First-principles data

Formula & Space group & System & Theory & Volume [Å³/atom] & measured \\
\hline
Sn$_{4}$Pd$_{5}$CoHf$_{4}$ & P-42m & - & r²SCAN & 18.9 & - \\
Ga$_{2}$N & P2$_{1}$2$_{1}$2 & - & r²SCAN & 14.0 & - \\
MgAl$_{2}$O$_{4}$ (magnesium aluminum oxide) & Pc & - & r²SCAN & 12.2 & MgAl2O4 (Fd-3m): volume 9.45 Å³/atom (diffraction) \\
CoSe$_{2}$ (cobalt diselenide) & R-3m & - & r2SCAN+rVV10 & 19.1 & CoSe2 (Pa-3): volume 16.76 Å³/atom (diffraction) \\
CuCa$_{2}$Se$_{3}$ & P-3m1 & - & r²SCAN & 24.1 & - \\
ZrCu$_{3}$O$_{5}$ & P6$_{3}$/mmc & - & r²SCAN & 12.7 & - \\
InSi$_{3}$N$_{5}$ & Pna2$_{1}$ & - & r²SCAN & 11.7 & - \\
Nb3P4 & C2/m & - & r2SCAN+rVV10 & 15.9 & - \\
BeP2N4 & Fd-3m & - & HSEsol & 7.4 & - \\
antiperovskite HgMn$_{3}$N & - & - & r²SCAN & 13.8 & - \\
Pd$_{2}$NiO$_{5}$ & P-1 & - & r2SCAN+U & 10.8 & - \\
BiInNb$_{3}$ & I4mm & - & r2SCAN+rVV10 & 22.2 & - \\
YInW2N6 & Pbca & - & r²SCAN & 14.4 & - \\
HfInSbS$_{5}$ & Pnma & - & r2SCAN+rVV10 & 22.3 & - \\
Ge$_{2}$Bi$_{5}$ & Pmna & - & r2SCAN+rVV10 & 32.7 & - \\
SnPa & Fm-3m & NSP calculation & r2SCAN+rVV10 & 29.4 & - \\
TiGe$_{3}$N$_{5}$ & P6$_{3}$/mmc & - & r²SCAN & 11.2 & - \\
Ti2SiN4 & P21/c & - & r2SCAN+rVV10 & 10.9 & - \\
Sn$_{2}$Pb$_{3}$GeTe$_{6}$ & P-3m1 & - & r2SCAN+rVV10 & 32.0 & - \\
Pt$_{2}$Mn$_{3}$Ca & P6/mmm & - & r²SCAN & 18.7 & - \\
Sc$_{2}$YLaO$_{6}$ & Pmc2$_{1}$ & - & r²SCAN & 12.8 & - \\
IrSnS$_{4}$ & P6$_{3}$/mmc & - & r2SCAN+rVV10 & 20.3 & - \\
GeSi$_{2}$Se$_{6}$ & Fdd2 & - & r2SCAN+rVV10 & 28.0 & - \\
InAg$_{2}$Ge & F-43m & - & r²SCAN & 19.7 & - \\